DFT results

## SrAl2O4 (strontium aluminum oxide) [Pnma]
rigid-ion Morse (force field) results
frequency of the lowest Γ-point optical mode (negative values denote imaginary frequencies): -46.21 cm⁻¹

## intermetallic Ti3W2Ru [P4/mmm]
PBEsol results
in-plane ρ0 × λ (⊥ c): 4.912 10⁻¹⁶ Ω m²
(ρλ)_c: 10.71 10⁻¹⁶ Ω m²
Poisson's ratio (Hill): 0.346
vL (polycrystal): 5.263 km/s
transverse acoustic velocity vT in polycrystalline form: 2.557 km/s
Debye temperature from elastic constants: 346.6 K

## intermetallic RuNi3Al4 [P4/mmm]
r²SCAN results
volume per atom: 12.2 A^3/atom

## Ni4GaAs3 (nickel gallium arsenide) [P-6m2]
PBEsol results
formation energy from the elements: -0.34 eV atom⁻¹

## Li2PbF6 (lithium lead fluoride) [P-31m]
r²SCAN results
calculated band gap Eg: 3.91 eV

## In4NAs2P [P3m1]
PET-MAD-S 1.6 (machine-learned potential) results
formation energy from the elements: -0.15 eV atom⁻¹

## delta-HfN, uniaxial strain ∥ [111]: +1.2%
HSE06 results
DOS near EF (about ±0.2 eV): 0.263 states/eV per atom
average electron speed at the Fermi level: 12.29 10⁵ m/s
strain energy: 1.287 meV/atom
σ (uniaxial, tension positive): 3.389 GPa

## BaCoIrO6 (barium cobalt iridium oxide) [P312]
PBEsol results
volume per atom: 13.8 A^3/atom

## Al2SSe2 [Imm2], at the lattice parameters of Ga2SSe2
TASK results
calculated band gap Eg: 3.67 eV

## CrB-type VB, uniaxial strain ∥ [010]: -1.6%
r²SCAN results
DOS near EF (about ±0.2 eV): 0.281 states/eV per atom
average electron speed at the Fermi level: 4.090 10⁵ m/s
strain energy: 4.832 meV/atom
σ (uniaxial, tension positive): -10.93 GPa

## hexagonal diamond Sn, (0001) biaxial strain, ε = -0.5%
GFN1-xTB (tight binding) results
strain energy: 0.470 meV/atom
mean biaxial stress (tension positive): -0.516 GPa

## CO [P2_13]
HISS results
calculated minimum direct energy gap: 8.888 eV

## Ag2PbZrS2Se2 [C2]
PBEsol results
density: 6.314 g/cc
average nearest-neighbour interatomic distance: 2.518 Å
lattice parameter a: 10.17 Å
b-axis length: 7.101 Å
lattice constant c: 6.650 Å
β (conventional cell): 126.3 °

## intermetallic TaNi3 [Fmmm]
SCAN+rVV10 results
volume per atom: 11.8 A^3/atom
observed: TaNi3 (Pmmn): volume = 12.34 Å³/atom (diffraction)

## BaB2PbO6 [R-3], +3% biaxial strain in the (10-10) plane
PBEsol results
calculated band gap Eg: 1.75 eV

## Au2Sn [I4/mmm]
r²SCAN results
elastic stiffness constant C13: 88.78 GPa
elastic stiffness constant C33: 212.2 GPa
elastic stiffness constant C44: 17.99 GPa
Poisson's ratio (Hill): 0.406

## Zr2HfC2N [P-3m1]
PBEsol results
DOS near EF (about ±0.2 eV): 0.177 states/eV per atom
G_VRH: 190.6 GPa
VRH-averaged elastic modulus E: 456.4 GPa
elastic stiffness constant C11: 502.3 GPa
elastic stiffness constant C12: 122.0 GPa
elastic stiffness constant C13: 132.3 GPa

## V2O5 (vanadium oxide) [P-1], uniaxial strain ∥ [100]: -2%
DD-r2SCANH results
calculated band gap Eg: 3.62 eV
observed: unstrained V2O5 (Pmmn): band gap = 2.2 eV

## CdSrMgMoO6 [F-43m]
r²SCAN results
remark: without LO-TO splitting
highest-frequency Γ mode without LO–TO splitting: 868 cm⁻¹

## Y3PtGa3Si2 (yttrium platinum gallium silicide) [P-62m]
r²SCAN results
phonon-limited in-plane resistivity ρab at 300 K: 59.22 μΩ-cm
ρph(300 K) along c: 72.59 μΩ-cm
electron-phonon coupling constant λ: 0.764
mean free path of electrons at 300 K: 4.189 nm

## SiGeS4 [P21]
r2SCAN+D3(BJ) results
directionally averaged hole effective mass (harmonic mean): 1.552 m₀
highest Gamma-point phonon wavenumber of the calculated cell: 573.3 cm⁻¹
SiS2–GeS2 mixing energy (P21/c endmembers as reference): 0.472 meV/atom

## Pt5GaP (platinum gallium phosphide) [P4/mmm], uniaxial strain ∥ [110]: -3%
PBEsol results
volume per atom: 14.7 A^3/atom

## ZnWO4 [P2/c], +2.4% uniaxial strain along [001]
GW (G0W0@HSE06) results
calculated minimum direct energy gap: 4.898 eV

## Ba2Nb2O7 (barium niobium oxide) [C2/m], uniaxial strain ∥ [010]: -3%
HSE06 results
calculated band gap Eg: 5.81 eV